Simulation summary

Q: What does HSE06+D3(BJ) give for alpha-cristobalite silicon(IV) oxide?
A: The computed band gap Eg is 7.51 eV.
In experiments on SiO2 (amorphous), the band gap is 9.1 eV.

Task: estimate the DFT-PBEsol result for Al2NP (space group No. 115).
Answer: computed band gap Eg 1.21 eV

Q: What does DFT (LDA) give for the (0001) surface plane of α2-Ti3Ga (6.9-Å-thick slab)?
A: The computed band gap Eg is 0.00 eV.

Q: What does DFT-PBEsol give for hexagonal zinc monoselenide?
A: The computed band gap Eg is 1.09 eV.
Measurements on ZnSe (P63mc) find a band gap of 2.83 eV (wurtzite).

Task: estimate the DFT-PBEsol result for the (001) surface plane of protactinium dicarbide (space group No. 139) (6.1-Å-thick slab).
Answer: computed band gap Eg 0.00 eV

Q: What does PBE0@PBE give for 3C-SiC (space group F-43m)?
A: The computed band gap Eg is 2.89 eV.
When it is measured, the band gap is 2.36 eV (3C, approximate).

Task: estimate the DFT-PBE result for Ag4SO (space group No. 215).
Answer: computed band gap Eg 0.72 eV

Task: estimate the r2SCAN+D3(BJ) result for the (010) surface plane of Ga3PAsSb (space group No. 8) (6.2-Å-thick slab).
Answer: computed band gap Eg 0.49 eV

Q: What does LAK give for the (11-20) surface of LaLuO3 (space group P3m1) (7.5 Å film)?
A: The computed band gap Eg is 3.24 eV.
When LaLuO3 (Pnma) is measured, the optical gap is 5.6 eV (at an unstated temperature, on a single crystal).

Q: What does rev-vdW-DF2 give for a two-dimensional crystal of ordered Sb2Se0.5Te2.5 (space group No. 12) (number of layers: 1)?
A: The computed band gap Eg is 0.59 eV.

Task: estimate the PBE0@PBE result for InAlS3 (space group No. 9).
Answer: computed band gap Eg 3.46 eV

Q: What does HSE06+D3(BJ) give for the (11-20) surface plane of TlAlPAs (space group No. 156) (8.2-Å-thick slab)?
A: The computed band gap Eg is 1.55 eV.